Computed values

GFN1-xTB (tight binding) gives InGaN2 in Cm (+1% uniaxial strain along [001]) a cell volume per atom of 15.0 A^3/atom.

DFT-PBEsol predicts that fcc Au (uniaxial strain ε = -1.6% along [001]) has a density of electronic states g(E) within roughly 0.2 eV on either side of the Fermi level of 0.283 states/eV per atom, a mean magnitude of the group velocity on the Fermi surface of 13.38 10⁵ m/s, a strain energy per atom of 0.355 meV atom⁻¹ and a uniaxial stress (+ tensile, − compressive) of -0.505 GPa.

In experiments on Sc2O3 (C-type (bcc), Ia-3), the formation enthalpy is -1909 kJ/mol, or -3.957 eV/atom (298.15 K). r²SCAN+rVV10 gives Sc$_{2}$O$_{3}$ in Pna2$_{1}$ a formation enthalpy of -3.83 eV per atom.

DFT-PBEsol gives ordered Mg$_{0.4}$Zn$_{0.6}$O in R3m (under biaxial strain of -2.25% in the (11$\bar{2}$0) plane, other dimensions fixed) a direction-averaged hole mass m$_{h}$ (harmonic mean) of 0.777 m0, a strain energy per atom of 12.51 meV atom⁻¹ and a mean in-plane normal stress in the tension-positive convention of -7.487 GPa.

Experiment gives Ir (Fm-3m) a C44 of 256 GPa (single crystal, 300 K). LAK gives fcc Ir in Fm-3m an elastic stiffness coefficient c$_{44}$ of 247.3 GPa.

revTPSS gives SrSnN$_{2}$ in P4/nmm (pressure: 20 GPa) a calculated band gap of 0.90 eV.

DFT-PBE predicts that a sheet of ZrSe2 has a frequency of the lowest Γ-point optical mode (negative values denote imaginary frequencies) of 94.38 cm-1.

hybrid DFT (HSE06) gives HfSn3O8 in I-42m a calculated band gap of 3.39 eV.

SevenNet-l3i5+D3(BJ) (machine-learned potential) predicts that GeSSe in P3m1 (-0.8% biaxial strain in the (0001) plane) has a cell volume per atom of 20.1 A^3/atom.

DFT (LDA) gives rock-salt ScS a density of electronic states g(E) within roughly 0.2 eV on either side of the Fermi level of 0.479 states/eV per atom, a mean magnitude of the group velocity on the Fermi surface of 7.830 10⁵ m/s, a Voigt–Reuss–Hill shear modulus of 66.42 GPa, a Hill-averaged Young's modulus of 169.0 GPa, an elastic stiffness coefficient c$_{11}$ of 304.9 GPa and an elastic stiffness coefficient c$_{12}$ of 33.19 GPa.

SCAN predicts that a 2D sheet of BiSbS$_{3}$ (under an in-plane biaxial strain of +6%) has a valence band maximum below the vacuum level of 6.50 eV.

Experimentally, Ti (P63/mmc) has a C44 of 47 GPa (hcp alpha, single crystal, ultrasonic), a Poisson's ratio of 0.322 (300 K), a longitudinal speed of sound of 6.33 km/s (polycrystal, 293 K), a transverse speed of sound of 3.125 km/s (polycrystal, 295 K) and a Debye temperature of 420 K (hcp, determined near 4 K). CHGNet 0.3.0 (machine-learned potential) predicts that α-Ti in P6$_{3}$/mmc has an elastic stiffness coefficient c$_{44}$ of 8.23 GPa, a polycrystalline Poisson's ratio ν (Hill average) of 0.446, a polycrystalline P-wave velocity of 4.542 km s⁻¹, a transverse acoustic velocity v$_{T}$ in polycrystalline form of 1.419 km s⁻¹ and a Debye temperature (elastic) of 185.5 K.

PET-MAD-S 1.6 (machine-learned potential) predicts that ordered Mg$_{0.25}$Zn$_{0.75}$O in P3m1 (-3% axial strain along [0001] at fixed cross-section) has a strain energy per atom of 6.404 meV atom⁻¹ and a uniaxial stress (+ tensile, − compressive) of -5.741 GPa.

DFT (r2SCAN) gives Ba3FeNiO6 in R-3c a largest single-site spin moment (m$_{max}$) of 4.050 μ_B.

DFT (LDA) predicts that ordered W$_{0.5}$Mo$_{0.5}$O$_{3}$ in P6/mmm (remark: doubtful: the gap is so narrow that the bands may be inverted) has an electron band mass of 0.22 m0.

MACE-MPA-0+D3(BJ) (machine-learned potential) gives ordered InSe$_{0.75}$S$_{0.25}$ in P3m1 (ε$_{biax}$ = +2% in the (0001) plane) a strain energy per atom of 6.237 meV atom⁻¹ and a mean in-plane normal stress in the tension-positive convention of 1.629 GPa.

DFT-PBE predicts that Sc$_{2}$InGaO$_{6}$ in R3 (ε$_{biax}$ = -1.5% in the (10$\bar{1}$0) plane) has an electron band mass of 0.44 m0.

DFT-PBE predicts that In2O in Pn-3m has a density of electronic states g(E) within roughly 0.2 eV on either side of the Fermi level of 0.578 states/eV per atom.

Measurements on unstrained ZnTe (cubic, F-43m) find a band gap of 2.26 eV (300 K). HSE06@PBE predicts that ZnTe in F$\bar{4}$3m (ε$_{biax}$ = +1.5% in the (110) plane) has a calculated direct gap E$_{g}$,dir of 2.002 eV.

DFT (LDA) gives Sc$_{2}$Mn$_{2}$N$_{3}$Cl$_{3}$ in P$\bar{6}$m2 a net magnetization of 0.67 μ_B/atom.

SCAN predicts that In$_{2}$Al$_{4}$NAs$_{5}$ in P3m1 has a calculated band gap of 0.00 eV.

DFT-PBE predicts that K$_{2}$TaSbO$_{6}$ in Fm$\bar{3}$m (pressure: 9 GPa) has a unit cell dimension a of 7.914 angstrom, a density ρ of 6.391 g/cm³ and a nearest-neighbor distance averaged over all atoms of 2.141 angstrom.

PBE+D3(BJ) predicts that TiSn$_{3}$Se$_{8}$ in P$\bar{3}$m1 (uniaxial strain ε = +1% along [1$\bar{1}$00]) has a strain energy per atom of 0.704 meV atom⁻¹ and a uniaxial stress (+ tensile, − compressive) of 0.928 GPa.

MACE-MPA-0 (machine-learned potential) predicts that Ag$_{2}$PbO$_{2}$ in C2/c has a formation enthalpy of -0.65 eV per atom.